Task: estimate the r2SCAN result for ZnPb2SnS4 [C2/m] (remark: doubtful: it relaxed to a cell whose proportions differ from the given one's by over 8%).
Answer: CBM effective mass 0.26 m0

Q: What does r2SCAN give for SrCaPd2O6 [Amm2]?
A: The harmonic mean of the directional hole effective masses is 2.224 m0.

Q: What does r2SCAN+D3(BJ) give for Al2TeS4 [C2/m] (+1.5% shear strain between [010] and [100])?
A: The harmonic mean of the directional hole effective masses is 0.922 m0, the strain energy Es is 0.117 meV per atom and the shear stress τ is 0.106 GPa.

Q: What does PBEsol give for CuPt-ordered In2AsSb?
A: The energy per atom referenced to the P4/nmm structure is -110.5 meV per atom.

Q: What does EAM (force field) give for CoCu4Al2 [R-3m] (remark: doubtful: it relaxed to a cell whose proportions differ from the given one's by over 8%; without LO-TO splitting)?
A: The top zone-centre optical mode is 288 1/cm.

Q: What does MACE-MPA-0 (machine-learned potential) give for In4Al2N3As3 [P3m1]?
A: The Voigt–Reuss–Hill shear modulus is 26.89 GPa, the E_Hill is 72.81 GPa, the single-crystal elastic constant C11 is 109.8 GPa, the single-crystal elastic constant C12 is 65.12 GPa, the single-crystal elastic constant C13 is 65.65 GPa and the single-crystal elastic constant C33 is 141.3 GPa.

Task: estimate the PBEsol+SOC result for V2Re2Mo3 [C2/m].
Answer: N(E) within ~0.2 eV of EF 0.649 states/eV per atom

Q: What does LDA give for HfNbS4 [C2/m]?
A: The N(E) within ~0.2 eV of EF is 0.418 states/eV per atom.

Q: What does AM05 give for Cu2CoGaSe4 [Fmm2] (parallel spin configuration)?
A: The magnetization M is 0.32 μ_B/atom.

Task: estimate the rev-vdW-DF2 result for HgMoF6 [R-3m] (remark: doubtful).
Answer: unit-cell edge length a 5.620 Å and c lattice constant 15.98 Å

Task: estimate the HSE06 result for Mg6SSeTe4 [P3m1] (applied [0001]–[11-20] shear of +1.12%).
Answer: theoretical band gap Eg 2.65 eV

Q: What does PET-OMAD-S (machine-learned potential) give for β-TaRu?
A: The volume per atom is 15.5 A^3/atom.
In experiments on it, the volume is 16.19 Å³/atom (diffraction).